DFT results

monoclinic silicon(IV) oxide (C2, no. 5), -2.4% isotropic strain within the (010) plane
functional: PBEsol+D3(BJ)
calculated band gap: 5.81 eV
measured: unstrained SiO2 (quartz, P3121): band gap = 9.0 eV (approximate)

tetragonal Mg3PtZn2 (P4/mmm, no. 123)
functional: MACE-MPA-0 (machine-learned potential)
remark: without LO-TO splitting
highest phonon wavenumber at q = 0 (without LO–TO splitting): 280 cm⁻¹

orthorhombic KAg2 (Imma, no. 74)
functional: DFT-PBEsol
lowest Γ-point phonon frequency excluding acoustic modes (imaginary reported as negative): 44.68 cm⁻¹

orthorhombic ZrRhPdAg (Pmmm, no. 47)
functional: DFT-PBEsol
V/N: 15.9 Å³ per atom

wurtzite-derived Mg2PN3, -0.5% [001] uniaxial strain
functional: MACE-MPA-0 (machine-learned potential)
V/N: 11.0 Å³ per atom
measured: unstrained Mg2PN3 (Cmc21): volume = 10.87 Å³/atom (diffraction)

monoclinic In2AlGaSbAs3 (Cm, no. 8)
functional: DFT (LDA)
K_0: 61 GPa

rhombohedral Na3HgF6 (R3, no. 146), under an applied pressure of 16 GPa
functional: r2SCAN+D3(BJ)-ATM
remark: doubtful: the average over energy may be far from the value at the Fermi level itself, and can even change the other way
electronic DOS in a window of about ±0.2 eV centered on the Fermi energy: 0.898 states/eV per atom

orthorhombic Na2InGaH4 (Amm2, no. 38), +1.6% [001] uniaxial strain
functional: DFT-PBEsol
V/N: 16.0 Å³ per atom

monoclinic VAl (P21/m, no. 11)
functional: PET-OMAD-S (machine-learned potential)
V/N: 13.9 Å³ per atom

hexagonal palladium monotelluride
functional: CHGNet 0.3.0 (machine-learned potential)
lowest Γ-point phonon frequency excluding acoustic modes (imaginary reported as negative): -56.55 cm⁻¹

monoclinic KAgBiCl6 (C2, no. 5)
functional: DFT-HSE06
V/N: 32.6 Å³ per atom

AuAgSe4 (P2/c)
functional: DFT-r2SCAN
elastic-constant Debye temperature T_D: 182.9 K

cubic MgNbAl4 (F-43m, no. 216)
functional: MACE-MPA-0 (machine-learned potential)
ΔE_f: -0.15 eV per atom

hexagonal Ag3Ga (P-6m2, no. 187)
functional: DFT-PBEsol
V/N: 16.5 Å³ per atom

orthorhombic BeHg3S2Se2 (Fmm2, no. 42)
functional: DFT-r2SCAN
average bond length from Hg to its 4 closest atoms: 2.625 Å

AlB4N5 (I-4), at 6 GPa
functional: PET-OMAD-S (machine-learned potential)
V/N: 6.6 Å³ per atom

cubic LaAu4Zn (F-43m, no. 216)
functional: PET-OMAD-S (machine-learned potential)
lowest Γ-point phonon frequency excluding acoustic modes (imaginary reported as negative): -25.20 cm⁻¹

tetragonal Sc2HfZn (P4/mmm, no. 123)
functional: DFT-HSE06
remark: without LO-TO splitting
highest phonon wavenumber at q = 0 (without LO–TO splitting): 193 cm⁻¹

A15 Ta3Si (Pm-3n, no. 223)
functional: optB88-vdW
V/N: 16.8 Å³ per atom

monoclinic La2ZnHgHf2As6 (Pm, no. 6)
functional: DFT-r2SCAN
volumetric mass density: 7.971 g/cm3
mean nearest-neighbour distance: 2.678 Å
lattice parameter along the a axis: 8.012 Å
lattice parameter b: 4.005 Å
unit cell dimension c: 9.073 Å
angle β between the conventional lattice vectors a and c: 105.0 deg

rhombohedral Y2GeBr2 (R-3m, no. 166)
functional: PET-OMat-S+D3(BJ) (machine-learned potential)
lowest Γ-point phonon frequency excluding acoustic modes (imaginary reported as negative): 75.80 cm⁻¹

rhombohedral cesium hexafluoroiodate(V) (R-3, no. 148)
functional: mBJ
average electron effective mass: 4.00 m_0

rhombohedral TeSeO6 (R-3, no. 148), superlattice period 1 + 1
functional: TASK
harmonic mean of the directional hole effective masses: 2.458 m_0

Ti4GaSn (P-6m2)
functional: HSE12s
K_0: 134 GPa

In2O3 (R-3), +1.5% shear strain between [11-20] and [1-100]
functional: DFT-HSE06
calculated direct gap E_g,dir: 2.733 eV
measured: unstrained In2O3 (bixbyite, Ia-3): band gap = 2.9 eV

tetragonal SrRuGa3 (I4mm, no. 107)
functional: DFT-r2SCAN
electronic DOS in a window of about ±0.2 eV centered on the Fermi energy: 0.522 states/eV per atom
direction-averaged ω_p: 4.274 eV
intraband plasma frequency ω_p (E ∥ ab): 4.589 eV
unscreened plasma frequency along c: 3.563 eV
ρ_0λ averaged over transport directions: 15.32 10⁻¹⁶ Ω m²
(ρλ)_ab: 12.78 10⁻¹⁶ Ω m²

AgPS (Pnma)
functional: DFT-PBEsol
V/N: 20.1 Å³ per atom

trigonal MgYAu2Cd2 (P-3m1, no. 164), +1.5% isotropic strain within the (0001) plane
functional: DFT-HSE06
remark: without LO-TO splitting
highest phonon wavenumber at q = 0 (without LO–TO splitting): 233 cm⁻¹

tetragonal KSe8 (I4/mmm, no. 139)
functional: DFT-r2SCAN
volumetric mass density: 3.500 g/cm3
mean nearest-neighbour distance: 2.326 Å
lattice parameter along the a axis: 7.595 Å
unit cell dimension c: 11.03 Å
average distance from the Se site to the atoms in its nearest-neighbour shell: 2.192 Å

A15 V3Au (Pm-3n, no. 223)
functional: PET-OMat-S (machine-learned potential)
V/N: 14.5 Å³ per atom
measured: V3Au (Pm-3m): volume = 15.57 Å³/atom (diffraction)

trigonal CaScLi2Ga2 (P-3m1, no. 164), +4.5% isotropic strain within the (0001) plane
functional: BEEF-vdW
V/N: 22.6 Å³ per atom

layered LiRhO2
functional: DFT-PBEsol
lowest Γ-point phonon frequency excluding acoustic modes (imaginary reported as negative): 149.0 cm⁻¹